DFT results

HfO2 (space group No. 137), -1.2% biaxial strain in the (100) plane; PET-MAD-S 1.6 (machine-learned potential); volume 10.9 Å^3/atom; vs experiment: unstrained HfO2 (P21/c): volume 11.53 Å³/atom (diffraction)
GaAlP2 (space group Pmn21), -3% biaxial strain in the (001) plane; GGA-PBEsol; longest Al bond length in the first coordination shell 2.343 Å; out-of-plane strain ε⊥ for the (001) orientation 2.818 %
Ti4S4Se3Te (space group No. 156); LDA (remark: doubtful: it includes the strain energy of another functional's geometry); enthalpy of formation -1.17 eV/atom
BaCaTi2O6 (space group No. 99), -1% uniaxial strain along [110]; GGA-PBE; direction-averaged hole mass mh (harmonic mean) 1.587 mₑ; ΔE vs. the undeformed cell 0.431 meV per atom; axial stress under uniaxial loading (tensile positive) -1.379 GPa
high quartz (SiO2); HSE06@PBE; calculated E_gap 7.38 eV; vs experiment: SiO2 (phase not stated): band gap 9.0 eV (300 K)
rock salt GeSe, at 3 GPa; PW91; calculated E_gap 0.00 eV; vs experiment: GeSe (Pnma) at ambient pressure: band gap 1.2 eV (optical)
W2HfCN2 (space group No. 139); GGA-PBE; ρ_calc 14.79 g/cc; nearest-neighbor distance averaged over all atoms 2.140 Å; lattice constant a 3.158 Å; lattice constant c 13.21 Å; average W-site bond length (6 nearest neighbors) 2.214 Å
antiperovskite Sr3PbO (space group Pm-3m); MACE-MPA-0 (machine-learned potential); modulus of rigidity (Hill average) 33.67 GPa; E_Hill 80.71 GPa; elastic stiffness constant C11 81.31 GPa; elastic stiffness constant C12 26.30 GPa; elastic stiffness constant C44 38.53 GPa; Poisson's ratio (Hill) 0.199
Li2ThN2 (space group No. 147); MACE-MPA-0 (machine-learned potential); volume 13.1 Å^3/atom; vs experiment: volume 13.11 Å³/atom (diffraction)
vacancy-ordered double perovskite Cs2TiCl6; GGA-PBE; volume 33.0 Å^3/atom; vs experiment: volume 29.64 Å³/atom (diffraction)
CaCdHg6S8 (space group No. 111); GGA-PBE (remark: doubtful: the gap is so narrow that the bands may be inverted); CBM effective mass 0.04 mₑ
YSnSbS4, atomically thin sheet; HSEsol; calculated minimum vertical band gap 1.310 eV
TiNbW2S4Se4 (space group No. 187); GGA-PBE (remark: doubtful: it includes the strain energy of another functional's geometry); enthalpy of formation -0.83 eV/atom
LaMn2Si2 (space group No. 139), -3% biaxial strain in the (001) plane; PET-OMat-S (machine-learned potential); ΔE vs. the undeformed cell 16.30 meV per atom; mean in-plane normal stress in the tension-positive convention -5.221 GPa
Ca2ZnN2 (space group No. 139), +2.4% biaxial strain in the (001) plane, other dimensions held; GGA-PBEsol; lowest optical phonon frequency at Γ (imaginary shown as negative) 145.1 cm-1
NbMoPt6 (space group No. 187), +2% uniaxial strain along [0001]; r²SCAN; volume 15.6 Å^3/atom